Computed values

When SnSi2CGe2 (Imm2) is calculated with PBE, the volume is 19.8 Å³/atom.
We ran PBEsol on Br3Cl3La2 (P-6, hexagonal) (superlattice period 3 + 3) and found that its volume is 28.0 Å³/atom.
We ran PBE on L21 Co2FeSi and found that its volume is 11.1 Å³/atom.
When AlB2N4Sc (P3m1, trigonal) (superlattice period 3 + 3) is calculated with PET-MAD-S 1.6 (machine-learned potential), the volume is 9.1 Å³/atom.
When indium aluminum nitride (InAl2N3) (Imm2, orthorhombic) is calculated with PET-MAD-S 1.6 (machine-learned potential), the volume is 11.9 Å³/atom.
We ran r2SCAN on Mg3Zn3S2Se4 (Pmn21) (2 + 2 superlattice) and found that its volume is 23.2 Å³/atom.
When 4H-Ag is calculated with CHGNet 0.3.0 (machine-learned potential), the volume is 18.0 Å³/atom. Measurements on Ag (P63/mmc) find a volume of 18.04 Å³/atom (diffraction).
We ran PBE on the Ti-W-Al-Co compound TiWAl2Co2 (Imm2, orthorhombic) (superlattice period 1 + 1) and found that its volume is 13.3 Å³/atom.
When CoGe2Ni2PdSi2 (Pmm2, orthorhombic) (superlattice period 1 + 1) is calculated with r2SCAN, the volume is 12.8 Å³/atom.
When LiAgPdO2 (Imm2) is calculated with PBE, the volume is 12.7 Å³/atom.
We ran RPBE on Ge2Si2Ti2VZr (Pmmm, orthorhombic) (superlattice period 2 + 2) and found that its volume is 16.2 Å³/atom.
We ran SevenNet-0 (machine-learned potential) on cesium gold oxide (CsAuO) (Cmcm, orthorhombic) and found that its volume is 31.6 Å³/atom. When CsAuO (I4/mmm) is measured, the volume is 26.54 Å³/atom (diffraction).
We ran Stillinger-Weber (force field) on CdZn3S2Te2 (P3m1) and found that its volume is 25.2 Å³/atom.
We ran PET-OMat-S (machine-learned potential) on MnPtSeTe (Pma2, orthorhombic) (superlattice period 2 + 2) and found that its volume is 20.6 Å³/atom.
We ran MACE-MPA-0 (machine-learned potential) on barium strontium cadmium arsenide (BaSrCd4As4) (P-3m1, trigonal) (superlattice period 1 + 1) and found that its volume is 27.4 Å³/atom.
We ran LDA on molybdenum tungsten oxide (MoWO6) (P4mm, tetragonal) (superlattice period 1 + 1) and found that its volume is 13.6 Å³/atom.